Computed values

TaSi (P6_3/mmc, #194) by GGA-PBEsol (remark: doubtful) => mean Fermi velocity 3.875 10⁵ m/s
EuFe4P2 (P4_2/mnm, #136) by PBE+U => lattice constant a 7.175 Å, lattice constant c 3.631 Å
TiS2, sheet by HSE03 => ionization energy 6.00 eV
Sc2AlN3 (P-3m1, #164), uniaxially strained by +2% along [11-20], zero transverse strain by GGA-PBEsol (remark: doubtful: the gap is so narrow that the bands may be inverted) => mean electron mass 0.30 m_e
CdNiCl4 (C2/m, #12), uniaxially strained by +2.4% along [010], zero transverse strain by rVV10 => largest spin moment on one atom 1.498 μB, energy relative to the unstrained cell 2.801 meV/atom, uniaxial stress, positive in tension 1.620 GPa
C54 TiGe2 (Fddd, #70) by r²SCAN => lattice constant a 5.030 Å, lattice constant b 8.615 Å, lattice constant c 8.759 Å, density 6.759 g/cm³, mean distance to the nearest neighbour 2.623 Å, shortest distance from Ti to another atom 2.623 Å; vs expt.: a = 8.611, b = 5.031, c = 8.789 Å (powder XRD, on the paper's own axes), density 6.69 g/cm³ (TiSi2 type, X-ray)
wurtzite AlN (P63mc), +1% biaxial strain in the (0001) plane by r2SCAN+D4 (remark: without LO-TO splitting) => top optical phonon 738 cm-1; vs expt.: AlN (F-43m): highest zone-centre phonon 646 cm⁻¹ (film, infrared spectroscopic ellipsometry)
MnNiTe2 (P-3m1, #164) by GGA-PBE => net moment 0.82 μB/atom
PbTiO2Se (P4/mmm, #123), fixed PbTiO2S cell by SCAN => calculated band gap 0.00 eV
wurtzite GaSb by PBE+D3(BJ) => lowest optical phonon at the zone centre (negative if imaginary) 33.49 cm⁻¹
CsRbLi4Cl6 (C2/m, #12), -0.5% (001) biaxial strain by SevenNet-l3i5 (machine-learned potential) => energy relative to the unstrained cell 0.175 meV/atom, mean in-plane stress, positive in tension -0.230 GPa
SnSSe (Cc, #9), +1.6% strain applied along the [010] axis by GW (G0W0@LDA) => calculated band gap 2.45 eV; vs expt.: SnSSe (alloy, P-3m1): band gap 1.59 eV (nanostructure, diffuse reflectance)
Ho2HfV2Ga6 (Pmmn, #59) by GGA-PBE (remark: 4f levels left out) => calculated gap between filled and empty bands at the mesh's k-points, which can be wider than the band gap (0 if under 0.1 eV) 0.00 eV
EuPdCdCu (F-43m, #216) by GGA-PBEsol => lattice constant a 6.741 Å, density 9.418 g/cm³, mean distance to the nearest neighbour 2.919 Å
NiSb2F12 (I-42d, #122) by PBE+U => net moment 0.13 μB/atom
D022 TaNi3 (I4/mmm) by PW91 => density of states within about 0.2 eV of the Fermi level 0.374 states/eV per atom, mean Fermi velocity 4.386 10⁵ m/s
cubic NiO, +1.6% (110) biaxial strain by r²SCAN (remark: not the ground state) => largest spin moment on one atom 1.696 μB; vs expt.: unstrained NiO (Fm-3m): ordered moment 1.698 μB (for Ni, 300 K, neutron powder diffraction)
MnFeNi (Imm2, #44), +1.2% (001) biaxial strain by GGA-PBEsol (remark: doubtful) => lattice constant a 2.440 Å, lattice constant b 3.503 Å, lattice constant c 7.224 Å, density 9.116 g/cm³, mean distance to the nearest neighbour 2.388 Å, shortest distance from Mn to its first shell of neighbours 2.384 Å
K3Cl2Br (I4/mmm, #139), +2% strain applied along the [110] axis by PET-OMAD-S (machine-learned potential) => energy relative to the unstrained cell 1.367 meV/atom, uniaxial stress, positive in tension 0.649 GPa
LaBiAl2O6 (P-3m1, #164) by revTPSS => mean electron mass 0.44 m_e
zinc-blende AlP by GGA-PBE => volume 20.9 Å³/atom
Ca2OsH6 (Fm-3m) by GW (G0W0@PBE) => calculated smallest direct gap 4.242 eV
GaAlNSb (P-6m2, #187) by revTPSS => volume 20.2 Å³/atom
Co3NiSi8 (Cmmm), -2% uniaxial strain along [010] by GFN1-xTB (tight binding) => volume 13.8 Å³/atom
TaNbW2 (P2/m) by GGA-PBE => density of states within about 0.2 eV of the Fermi level 0.728 states/eV per atom
Mo3S5Te, sheet, +2% biaxial strain in its plane by HSE06@PBE (remark: doubtful) => ionization energy 5.39 eV
SrCa3Zn2N4 (Amm2, #38) by PBE0@PBE => calculated band gap 2.41 eV
In2GeSiO7 (Cm, #8), [001]–[010] shear strain: +2.25% by GGA-PBEsol => energy relative to the unstrained cell 1.391 meV/atom, shear stress 1.613 GPa
Mn2Cu3ZnF12 (Cmmm, #65) by r²SCAN => largest spin moment on one atom 4.610 μB
NbW2ReSe8 (P3m1, #156) by GGA-PBEsol => density of states within about 0.4 eV of the Fermi level 0.389 states/eV per atom, spin polarisation near the Fermi level 9.68 %, largest spin moment on one atom 0.378 μB
SnMoS3Se (P3m1) by rVV10 => lattice constant a 3.578 Å, lattice constant c 11.89 Å, density 4.908 g/cm³, mean distance to the nearest neighbour 2.560 Å
Fe5MnO8 (F-43m, #216) by SevenNet-l3i5 (machine-learned potential) => longitudinal speed of sound in a polycrystal 5.771 km/s, transverse speed of sound in a polycrystal 2.962 km/s, elastic Debye temperature 437.3 K